In the lab, MoIr (Pmma) shows a volume of 14.64 Å³/atom (diffraction). When hexagonal MoIr in P-6m2 is calculated with r2SCAN meta-GGA, the mean atomic volume is 14.8 Å^3/atom. We ran DFT (PBEsol) on monoclinic Ga3AlSb4 in Cm (biaxially strained by +2.4% in the (001) plane, cell otherwise fixed) and found that its average nearest-neighbor distance is 2.683 Å, its shortest Sb nearest-neighbour distance is 2.675 Å and its maximum first-shell Sb–neighbour separation r_max is 2.719 Å. When monoclinic MgCdZn4O6 in Cm is calculated with r2SCAN meta-GGA, the calculated lowest direct band-gap energy E_dir is 1.223 eV. We ran DFT (PBEsol) on monoclinic CoNiSi4 in C2/m and found that its shortest Ni nearest-neighbour distance is 2.309 Å and its maximum first-shell Ni–neighbour separation r_max is 2.340 Å.